Calculated properties

Q: What does optB88-vdW give for fluorite-type Sn<sub>2</sub>Pt?
A: The theoretical E<sub>gap</sub> is 0.00 eV.

Q: What does DFT (r2SCAN) give for CrTi<sub>5</sub> in P-1, triclinic?
A: The formation energy is 0.11 eV atom⁻¹.

Q: What does DFT (PBEsol) give for β-MoB<sub>2</sub>?
A: The volume is 9.0 A^3/atom.
Experiment gives MoB2 (P6/mmm) a volume of 8.14 Å³/atom (diffraction).

Task: estimate the r2SCAN+D3(BJ) result for ZnPS<sub>3</sub> in C2/m, monoclinic.
Answer: lowest optical-branch frequency at the BZ center (negative for an imaginary mode) 56.89 cm⁻¹

Task: estimate the DFT (PBEsol) result for NiLiBr<sub>4</sub> in I-4, tetragonal.
Answer: total magnetic moment per atom 0.00 μB per atom

Task: estimate the DFT (r2SCAN) result for MnFe2Si in Fm-3m (+1.6% biaxial strain in the (110) plane, other dimensions held).
Answer: total magnetic moment per atom 1.38 μB per atom
Experimentally, unstrained MnFe2Si (Fm-3m) has a saturation moment per atom of 0.575 μB (saturation magnetization).

Task: estimate the hybrid DFT (HSE06) result for CuGd<sub>3</sub>O<sub>6</sub> in P-1, triclinic.
Answer: total magnetic moment per atom 2.10 μB per atom

Q: What does PET-OMat-S (machine-learned potential) give for MoZrN in P4/nmm, tetragonal?
A: The B<sub>0</sub> is 230 GPa.

Task: estimate the r2SCAN+SOC result for Hf4Al2Si3Ge in Cm.
Answer: density of states within about 0.4 eV of the Fermi energy 0.374 states/eV per atom and alloy formation enthalpy from the Immm parent compounds Hf<sub>2</sub>AlSi<sub>2</sub> and Hf<sub>2</sub>AlGe<sub>2</sub> 4.179 meV per atom

Q: What does PET-OMat-S (machine-learned potential) give for Mg<sub>2</sub>CaBaSr<sub>2</sub>P<sub>2</sub>As<sub>2</sub> in Cm, monoclinic?
A: The formation energy is -1.03 eV atom⁻¹.

Q: What does r2SCAN+D3(BJ) give for Li<sub>2</sub>Ag<sub>3</sub>NaSb<sub>2</sub> in P3m1, trigonal (remark: doubtful: the cell and its end members may not have kept one structure)?
A: The alloy formation enthalpy from the P63/mmc parent compounds Na<sub>2</sub>LiSb and Ag<sub>2</sub>LiSb is -2.415 meV per atom.

Task: estimate the PET-OMAD-S (machine-learned potential) result for SnIn<sub>3</sub>La<sub>2</sub> in Cm, monoclinic.
Answer: volume 27.6 A^3/atom